GeSiS<sub>4</sub> (I-4), +3.6% uniaxial strain parallel to [110] by WC => strain energy per atom 1.669 meV per atom, uniaxial stress (tension positive) 0.641 GPa
YAlO<sub>3</sub> (R-3) by HSE03 => computed bandgap energy 6.27 eV
Ti<sub>3</sub>Mo<sub>3</sub>Al<sub>2</sub>C<sub>4</sub> (P3m1) by GGA-PBE => heat of formation -0.50 eV per atom
Pt<sub>3</sub>In<sub>2</sub> (P6<sub>3</sub>/mmc), -0.75% uniaxial strain parallel to [0001] by PET-OMAD-S (machine-learned potential) => strain energy per atom 0.491 meV per atom, uniaxial stress (tension positive) -1.199 GPa
Mo<sub>2</sub>Se<sub>3</sub>Te (P-6m2), ordered P3m1 structure with 15% unlike-atom pairs by SevenNet-0+D3(BJ) (machine-learned potential) => heat of formation -0.62 eV per atom
Lu<sub>2</sub>TaNbO<sub>8</sub> (P2) by HSE06@PBE => computed bandgap energy 5.64 eV
Hg-1223 (HgBa<sub>2</sub>Ca<sub>2</sub>Cu<sub>3</sub>O<sub>8</sub>), +1% biaxial strain parallel to (001) by GGA-PBE => out-of-plane strain normal to (001) -0.468 %
ReV2TaS8 (#10), constrained to the TaW2ReS8 lattice by r2SCAN+D3(BJ) => electronic DOS in a window of about ±0.4 eV centered on the Fermi energy 0.567 states/eV per atom
KScSTe (R3m), +0.75% uniaxial strain parallel to [11-20] by GGA-PBE => strain energy per atom 0.270 meV per atom, uniaxial stress (tension positive) 0.451 GPa
Ga5AlP5As (Cm), +1% biaxial strain in the (001) plane by vdW-DF2 (remark: doubtful) => electron effective mass 0.27 m₀
Hf2TiN3 (C2/m), +2.4% uniaxial strain along [001] by GGA-PBE => a-axis length 13.72 Å, b 3.136 Å, unit-cell parameter c 6.443 Å, D<sub>calc</sub> 11.00 g/cm³, mean distance to the closest neighbouring atom 2.192 Å, shortest center-to-vertex distance in the Hf coordination polyhedron 2.188 Å
Cs2RbInF6 (#225) by GGA-PBEsol => computed bandgap energy 5.45 eV
α-PbO, -1.5% biaxial strain parallel to (001) by PBE+D3(BJ) => volume 20.0 Å³ per atom; vs observed: unstrained PbO (P4/nmm): volume 19.64 Å³/atom (2 K, diffraction)
MgCd<sub>3</sub>S<sub>2</sub>Se<sub>2</sub> (Amm2), -1.2% biaxial strain parallel to (010) by HSE06 hybrid DFT => computed minimum direct band gap 2.225 eV
ZrHfMo<sub>2</sub>Si<sub>4</sub> (Pmm2) by r2SCAN meta-GGA => heat of formation -0.29 eV per atom
Y2GaAlN4 (Cm) by GGA-PBEsol => a-axis length 12.44 Å, b 3.488 Å, unit-cell parameter c 6.049 Å, D<sub>calc</sub> 4.784 g/cm³, mean distance to the closest neighbouring atom 1.988 Å, ∠(a, c) of the conventional cell 119.1 °
GeBi2Sb2Te7 (P3m1), +1.5% biaxial strain in the (0001) plane by rev-vdW-DF2 => a-axis length 4.411 Å, unit-cell parameter c 23.44 Å, D<sub>calc</sub> 6.841 g/cm³, mean distance to the closest neighbouring atom 3.071 Å, shortest center-to-vertex distance in the Bi coordination polyhedron 3.088 Å, longest Bi–X distance (X = first-shell neighbor) 3.281 Å
GaInBN3 (P3m1) by rev-vdW-DF2 => heat of formation 0.40 eV per atom
Ca2GeO4 (P63mc) by MACE-MPA-0 (machine-learned potential) => lowest zone-center optical phonon frequency (negative if imaginary) -171.1 cm^-1
Cs<sub>4</sub>BaBr<sub>6</sub> (R-3c), +2.4% uniaxial strain parallel to [11-20] by GGA-PBEsol => electron effective mass 0.35 m₀
LiRh<sub>2</sub>As (Fm-3m), pressure: 12 GPa by r2SCAN meta-GGA => electronic DOS in a window of about ±0.2 eV centered on the Fermi energy 0.482 states/eV per atom, Fermi velocity averaged over the Fermi surface 3.240 10⁵ m/s
Zr2PtNiSi4 (Pm) by GGA-PBE (remark: without LO-TO splitting) => highest Γ-point phonon frequency 369 cm^-1
Co<sub>2</sub>PtNi<sub>2</sub> (R3m), +1.2% biaxial strain parallel to (11-20) by SevenNet-l3i5 (machine-learned potential) => strain energy per atom 2.707 meV per atom, avg. in-plane stress (+ = tension) 2.924 GPa
RhIrO<sub>4</sub> (Pmn2<sub>1</sub>), +2.25% uniaxial strain parallel to [100] by MACE-MPA-0 (machine-learned potential) => volume 11.1 Å³ per atom